r2SCAN+rVV10 predicts that CrGaS3 (Cmc21) has a formation enthalpy of -1.0 eV/atom.

As measured, HfO3Sr (Pnma) has a band gap of 6.1 eV (film, spectroscopic ellipsometry). HSE gives tetragonal perovskite HfO3Sr (biaxial ε_∥ = +1.5%, (100) plane) a calculated lowest direct bandgap of 5.537 eV.

HSE predicts that AgNiTe (P4/nmm) has an elastic tensor component C33 of 140.8 GPa, an elastic tensor component C44 of 12.48 GPa, a ν_VRH of 0.382, a polycrystalline longitudinal sound velocity of 3.609 km s⁻¹, a polycrystalline transverse sound velocity of 1.580 km s⁻¹ and a θ_D from the mean sound velocity of 200.8 K.

optB88-vdW gives Mo2N3Ta (Amm2) a formation enthalpy of -0.8 eV/atom.

EAM (force field) predicts that Co2MgPd3 (P-3m1) (remark: without LO-TO splitting) has a maximum zone-center phonon frequency (no LO-TO splitting) of 381 cm-1.

vdW-DF2 gives CdO4Sn3 (Amm2) (under biaxial strain of +2% in the (001) plane, other dimensions fixed) a strain energy of 5.947 meV per atom and an average in-plane stress (tensile positive) of 2.184 GPa.

PET-OMat-S (machine-learned potential) gives Nb3Ru6Ta (Amm2) a polycrystalline transverse sound velocity of 2.423 km s⁻¹ and a θ_D from the mean sound velocity of 322.8 K.

GGA-PBEsol gives InO4Os (P21/c) a density of states N(E) averaged over approximately E_F ± 0.4 eV of 0.579 states/eV per atom, an electron spin polarization in an energy window around E_F of -4.12 %, a Voigt–Reuss–Hill shear modulus of 77.90 GPa, a Hill-averaged Young's modulus of 206.4 GPa, a largest normal-mode wavenumber at the simulation cell's Brillouin-zone center of 705.8 cm-1 and a maximum local spin moment of 0.229 μ_B.

r2SCAN+D3(BJ) gives Hf2S4Se4TiZr (C2/m) a min. optical phonon freq. at Γ (imag. as negative) of 27.34 cm-1.

SevenNet-l3i5 (machine-learned potential) gives SrGaTaSe5 (C2/c) a formation enthalpy of -0.9 eV/atom.

rVV10 predicts that Y3B2 (R-3m) (on the lattice of Y3C2) has a calculated band gap E_g of 0.0 eV.

GGA-PBEsol gives OSbTa (P21/c) a V/N of 17 Å^3/atom.